DFT results

According to LDA, Mg5ZnCdSe7 (Imm2) has a formation energy from the elements of -0.98 eV/atom.

According to SevenNet-l3i5 (machine-learned potential), Al3Ga3PN5 (P1) has a formation energy from the elements of -0.73 eV/atom.

At the GGA-PBE level, W2CoNi (Pmmm) shows a formation energy from the elements of 0.04 eV/atom.

At the rVV10 level, Sc2Ge4InGaTe10 (P3m1) shows a formation energy from the elements of -0.41 eV/atom.

At the SevenNet-0 (machine-learned potential) level, rock-salt TaC shows a formation energy from the elements of -0.64 eV/atom. In the lab, it shows a formation enthalpy of -35 kcal/mol (298 K).

At the LDA level, a 2D form of MoWTe4 (C2/m) (1 layer) (remark: doubtful: it includes the strain energy of another functional's geometry) shows a formation energy from the elements of -0.01 eV/atom.

At the r²SCAN level, WMoGeSi3 (Amm2) shows a formation energy from the elements of -0.27 eV/atom.

According to PET-MAD-S 1.6+D3(BJ) (machine-learned potential), InSbSeTe2 (R3m) has a formation energy from the elements of -0.35 eV/atom.

At the GGA-PBEsol level, CuInTe2 (I-42d) shows a formation energy from the elements of -0.21 eV/atom. Experimentally, it has a formation enthalpy of -107.1 kJ/mol, or -0.2775 eV/atom.

According to GGA-PBE, NbP (I41md) (remark: doubtful: it includes the strain energy of another functional's geometry) has a formation energy from the elements of -1.04 eV/atom.

According to PBEsol+D3, Ge3Sn3N8 (Pm) has a formation energy from the elements of -0.03 eV/atom.

According to SevenNet-0 (machine-learned potential), NbW (Cmmm) has a formation energy from the elements of -0.13 eV/atom.

According to rVV10, SrSi2 (P4132) has a formation energy from the elements of -0.34 eV/atom. When SrSi2 (I41/amd) is measured, the formation enthalpy is -120.9 kJ/mol (298 K, Knudsen effusion mass spectrometry and weight loss).

According to GGA-PBE, Cd2Zn4S3Se3 (Cm) has a formation energy from the elements of -0.70 eV/atom.

At the WC level, Ti2CN (R-3m) (remark: doubtful: it includes the strain energy of another functional's geometry) shows a formation energy from the elements of -1.61 eV/atom.

At the r2SCAN+D4 level, In4Se3S (Cm) (remark: doubtful: it includes the strain energy of another functional's geometry) shows a formation energy from the elements of -0.68 eV/atom.